Computed values

When AlB2P2As (P3m1) (+1% (10-10) biaxial strain) is calculated with DFT-PBEsol, the calculated band gap is 0.0 eV.

As measured, TiN (Fm-3m) has a volume of 9.49 Å³/atom (diffraction). We ran rVV10 on titanium nitride and found that its volume is 10 Å³/atom.

We ran rSCAN on an isolated sheet of HfSSe and found that its lowest optical phonon at the zone centre (negative if imaginary) is 112.9 cm⁻¹.

When GeSi5C5Sn (Cm) is calculated with MACE-MPA-0 (machine-learned potential), the formation energy is 0.2 eV/atom.

We ran DFT-PBE on Zr2PdPtGeSi (Pmm2) and found that its formation energy is -0.9 eV/atom.

We ran DFT-PBEsol on Zr2NiCo3 (R-3m) and found that its net magnetic moment is 0.2 μB/atom.

We ran DFT (LDA) on TiPtSe4 (P2/m) (constrained to the TiPtS4 lattice) (remark: doubtful) and found that its density of states within about 0.2 eV of the Fermi level is 0.279 states/eV per atom.

When GeSiN2O (P21) is calculated with SevenNet-0 (machine-learned potential), the volume is 13 Å³/atom.

We ran WC on CoTi2 (Fm-3m) and found that its density of states within about 0.2 eV of the Fermi level is 0.958 states/eV per atom.

In experiments on Ag2S (P21/c), the electron mass is 0.2 m_e (300 K). When silver sulfide (Pn-3m) is calculated with PBE+D3 (remark: doubtful), the mean electron effective mass is 0.35 m_e.

Experimentally, WSe2 (P63/mmc) has a volume of 20.15 Å³/atom (diffraction). When 2H-tungsten diselenide is calculated with GFN1-xTB (tight binding), the volume is 19 Å³/atom.

When Co3Ni3Cd2C2 (Pmmm) is calculated with DFT-PBE, the volume is 11 Å³/atom.

We ran DFT-PBE on ZrSi2N4 (Pm) (-3.6% [010] uniaxial strain, lateral dimensions fixed) and found that its energy relative to the unstrained cell is 18.53 meV/atom and its uniaxial stress, positive in tension is -13.78 GPa.

When Co2CuAl2 (R-3m) (-3.6% biaxial strain in the (0001) plane, other dimensions held) is calculated with EAM (force field), the energy relative to the unstrained cell is 25.49 meV/atom and the mean in-plane stress, positive in tension is -9.648 GPa.

We ran DFT-r2SCAN on FeNiGeO4 (Pnma) and found that its largest spin moment on one atom is 3.640 μB.

We ran WC on TaMnNiAl (F-43m) and found that its density of states within about 0.2 eV of the Fermi level is 0.747 states/eV per atom and its mean Fermi velocity is 2.984 10⁵ m/s.

When TaW4CN4 (P-6m2) (+3% (0001) biaxial strain) is calculated with revPBE (remark: doubtful: the k-mesh, or the interpolation on it, may be too coarse), the density of states within about 0.2 eV of the Fermi level is 0.419 states/eV per atom.

When PbSn (Pm-3m) is calculated with DFT-r2SCAN, the formation energy is 0.2 eV/atom.

Measurements on Si0.5Ge0.5 (diamond-type random alloy, Fd-3m) find a highest zone-centre phonon of 490 cm⁻¹ (film, 300 K, Raman scattering). We ran revPBE on ordered Si0.5Ge0.5 (Fm-3m) (remark: without LO-TO splitting) and found that its highest zone-center phonon frequency is 188 cm-1.

When C15 LaMg2 is calculated with DFT-r2SCAN, the formation energy is -0.2 eV/atom.

We ran DFT-PBEsol on AuBiV2O6 (Pmm2) and found that its volume is 13 Å³/atom.

When H4FeO2Cl2 (C2/m) is calculated with DFT-r2SCAN, the largest spin moment on one atom is 3.663 μB.

We ran DFT-PBE on PdNi3GeSi3 (Pm) (under uniaxial strain of +1% in the [010] direction) and found that its longest distance from Si to its first shell of neighbours is 2.677 Å and its mean transverse strain is -0.454 %.

We ran PET-OMat-S (machine-learned potential) on a sheet of FeSe (-1.5% biaxial strain in its plane) and found that its lowest optical phonon at the zone centre (negative if imaginary) is 137.0 cm⁻¹.